Simulation summary

| crystal | symmetry | system | theory | result | lab value |
|---|---|---|---|---|---|
| CsBiGeS4 | No. 14 | after r2SCAN+rVV10 structural relaxation | G0W0 from r2SCAN, plus r2SCAN's shift by spin-orbit coupling | theoretical minimum direct band gap 2.83 eV | - |
| Li3N | P6/mmm | - | r2SCAN+D4 | cell volume per atom 11 Å^3/atom | volume 11.36 Å³/atom (diffraction) |